Within HSE06, MgHgS2 [I-42d] is found to have a computed lowest direct band-gap energy E_dir of 2.282 eV. Within OFR2, half-Heusler SnRhNb is found to have a computed bandgap of 0.78 eV. SnCdS2 [No. 123] was studied in PBEsol, where its cell volume per atom equals 21.5 A^3/atom. In experiments on unstrained MgMoO4 (C2/m), the volume is 13.23 Å³/atom (293 K, diffraction). wolframite-type magnesium molybdate (biaxially strained by -2.4% in the (001) plane) was studied in PET-OMat-S (machine-learned potential), where its cell volume per atom equals 10.9 A^3/atom. Within r²SCAN, BiSnIn [No. 8] is found to have a N(E) within ~0.4 eV of E_F of 0.524 states/eV per atom. Within PBEsol, CdNaCsS2 [No. 119] (remark: without LO-TO splitting) is found to have a maximum zone-center phonon frequency (no LO-TO splitting) of 289 cm-1. Within r²SCAN, Au2Ti [No. 139] (biaxially strained by -2.4% in the (100) plane) (remark: without LO-TO splitting) is found to have a maximum zone-center phonon frequency (no LO-TO splitting) of 234 cm-1. SnRhV [No. 216] (fixed TaRhSn cell) was studied in HSE06, where its lowest q = 0 optical phonon frequency ν_opt (minus sign if imaginary) equals 173.7 cm-1. CuZr4Hf [No. 123] was studied in PBEsol, where its lowest q = 0 optical phonon frequency ν_opt (minus sign if imaginary) equals 59.71 cm-1. Ba2MgSb2 [Cmc21] was studied in r²SCAN (remark: without LO-TO splitting), where its maximum zone-center phonon frequency (no LO-TO splitting) equals 230 cm-1. Within rev-vdW-DF2, WVGe2Si2 [No. 99] (remark: doubtful: it includes the strain energy of another functional's geometry) is found to have a heat of formation of -0.09 eV/atom. Cd6SeS3Te2 [No. 5] was studied in r²SCAN, where its conduction-band effective mass equals 0.11 m₀. Within PET-OMat-S (machine-learned potential), Al2PAs [No. 26] (+0.5% [100] uniaxial strain) is found to have a κ_l,avg (300 K) of 39.00 W m-1 K-1 and a directionally averaged lattice thermal conductivity at 300 K without isotope scattering of 39.00 W m-1 K-1. NaAlSnTeSe3 [P1] was studied in PET-OMat-S (machine-learned potential), where its heat of formation equals -0.67 eV/atom. Within r²SCAN, Ca2KRbP2 [No. 99] (fixed RbKCa2As2 cell) is found to have a lowest q = 0 optical phonon frequency ν_opt (minus sign if imaginary) of 43.30 cm-1. Within SevenNet-l3i5 (machine-learned potential), PbZnAg2Te4 [No. 82] is found to have a cell volume per atom of 34.3 A^3/atom.